Computed values

Formula & Symmetry & System & Theory & Remark & Result & measured \\
\hline
intermetallic Y$_{2}$MgNi$_{2}$ & No. 127 & - & DFT (r2SCAN) & - & ΔE$_{f}$ -0.32 eV atom⁻¹ & - \\
LiMg$_{2}$F$_{5}$ (lithium magnesium fluoride) & No. 31 & - & DFT (r2SCAN) & - & atomic volume 10.6 Å³ per atom & - \\
Mn⁴⁺-activated Rb$_{2}$SiF$_{6}$ under a pressure of 3 GPa & - & - & our DFT code and PySCF (periodic CASCI) & - & ²E energy 1.808 eV; ⁴T_2 absorption–emission Stokes shift 0.415 eV; E$_{em}$ 1.808 eV & - \\
LiCrSi2O6 & C2/c & - & r2SCAN+U & the magnetic order is undecided & maximum local magnetic moment 2.40 Bohr magnetons; net magnetization 0.00 T; ferromagnetic stabilization energy relative to the lowest competing magnetic order 0.0 meV per magnetic atom & LiCrSi2O6 (P21/c): ordered moment 2.06 μB (for Cr, by neutron diffraction) \\
NdRh2In7 & I4/mmm, tetragonal & - & DFT (r2SCAN) & 4f moments left out & magnetic moment 0.00 μB/atom & - \\
BaZnCl$_{4}$ (barium zinc chloride) & No. 60 & - & r2SCAN+U, scaled to measurement & - & Mn²⁺ emission energy (r2SCAN+U) 1.99 eV & - \\
intermetallic ZrCuAu & No. 107 & - & DFT (r2SCAN) & - & theoretical density 11.39 g cm⁻³; formation energy with respect to competing phases 60 meV atom⁻¹; cohesive energy 4.70 eV atom⁻¹; DOS at the Fermi level 0.33 per eV per atom & - \\
intermetallic Y$_{2}$ScNi$_{2}$ & No. 148 & - & DFT (r2SCAN) & - & theoretical density 5.37 g cm⁻³; formation energy with respect to competing phases 24 meV atom⁻¹; cohesive energy 4.63 eV atom⁻¹; DOS at the Fermi level 0.96 per eV per atom & - \\
YbGaSiH & P3m1 & U: 7, valence: 2 & r2SCAN+U, with Yb²⁺ and U = 7 eV & - & E$_{g}$ (r2SCAN+U, 4f electrons included) 0.00 eV & - \\
PdWS$_{2}$ (palladium tungsten sulfide) & No. 186 & - & r2SCAN+rVV10 & - & theoretical density 9.28 g cm⁻³; formation energy with respect to competing phases 194 meV atom⁻¹; cohesive energy 5.25 eV atom⁻¹ & - \\
HgZnPo$_{2}$O$_{6}$ & No. 146 & - & r2SCAN+D4 & - & atomic volume 14.1 Å³ per atom & - \\
CuMg2GaSe4 & I-42m & - & r2SCAN+rVV10 & - & atomic volume 23.7 Å³ per atom & - \\
SrCaSiS$_{4}$ & No. 62 & - & DFT (r2SCAN) & - & atomic volume 26.5 Å³ per atom & - \\
KAgCa$_{2}$Cl$_{6}$ (potassium silver calcium chloride) & No. 63 & - & r2SCAN+rVV10 & - & theoretical density 2.75 g cm⁻³; cohesive energy 3.90 eV atom⁻¹ & - \\
LiVMoO$_{6}$ (lithium vanadium molybdenum oxide) & No. 8 & - & r2SCAN+U & - & ΔE$_{f}$ -2.18 eV atom⁻¹ & - \\
Ru: the Ru(0001) surface with 2 O and 1 H added, structure b42e0d & - & - & our DFT code (PBEsol) & - & E − E$_{initial}$ -1.00 eV & - \\